Simulation summary

According to MACE-MPA-0 (machine-learned potential), PtCuAl$_{4}$ [P4/mmm, No. 123] has an energy of formation of -0.35 eV/atom.
According to LDA, W$_{3}$MoSe$_{8}$ [P-6m2, No. 187] (+1% [11-20] uniaxial strain) has a calculated band gap of 0.87 eV.
At the LDA (VWN) level, BiI [P6$_{3}$/mmc, No. 194] (remark: doubtful) shows a density of states within about 0.2 eV of the Fermi level of 1.108 states/eV per atom.
At the PET-OMat-S (machine-learned potential) level, SiGe [P6$_{3}$/mmc, No. 194] (-2.4% [11-20] uniaxial strain) shows an energy relative to the unstrained cell of 5.571 meV/atom and a uniaxial stress, positive in tension of -3.392 GPa.
According to PBEsol, TiSi$_{5}$N$_{8}$ [Pm, No. 6] has a volume of 11.0 Å³/atom.
At the PBE level, Al$_{2}$Ge$_{2}$O$_{5}$ [P-3m1, No. 164] (remark: doubtful: it includes the strain energy of another functional's geometry) shows an energy of formation of -1.70 eV/atom.
At the PBE0@PBE level, GaAl$_{3}$O$_{6}$ [R3, No. 146] (-1% [0001] uniaxial strain) shows a calculated band gap of 7.07 eV. Experiment gives GaAl3O6 (alloy, R-3c) a band gap of 7.88 eV (film, XPS energy-loss onset).
At the PBE+D3(BJ) level, MoReS$_{4}$ [P-6m2, No. 187] (pressurized to 1 GPa) shows a change in volume of -1.925 %.
According to PBEsol, gamma-Sn$_{3}$N$_{4}$ has a mean electron mass of 0.10 m_e.
According to PBE+D3(BJ), ScBiSe2Te [R3m] has a hole mass (harmonic mean over directions) of 0.417 m_e, a shear modulus (Hill average) of 24.50 GPa, a Young's modulus (Hill average) of 60.66 GPa, an elastic constant C11 of 82.23 GPa and an elastic constant C12 of 22.53 GPa.
According to PET-OMAD-S (machine-learned potential), GaAlO$_{3}$ [R-3c, No. 167] (pressurized to 2.5 GPa) has a volume of 9.1 Å³/atom.
At the LAK level, InTe-II (pressurized to 2 GPa) shows a density of states within about 0.2 eV of the Fermi level of 0.481 states/eV per atom.
At the HSE06 level, CuC$_{5}$N$_{3}$H$_{4}$S [P2$_{1}$, No. 4] (pressurized to 2 GPa) shows a calculated band gap of 2.44 eV.
According to LDA, CrFe$_{3}$O$_{6}$ [R3, No. 146] has a net moment of 0.20 μB/atom.
At the PBE level, delta-MoN [P6$_{3}$mc, No. 186] shows a density of states within about 0.4 eV of the Fermi level of 0.408 states/eV per atom.
According to PBEsol, Cu$_{2}$PtNi [R3m, No. 160] has a density of states within about 0.2 eV of the Fermi level of 0.898 states/eV per atom, a mean Fermi velocity of 3.440 10⁵ m/s, a largest spin moment on one atom of 0.307 μB, a Drude plasma energy (mean over directions) of 5.705 eV, a Drude plasma energy (in the basal plane) of 6.038 eV and a Drude plasma energy (along c) of 4.972 eV.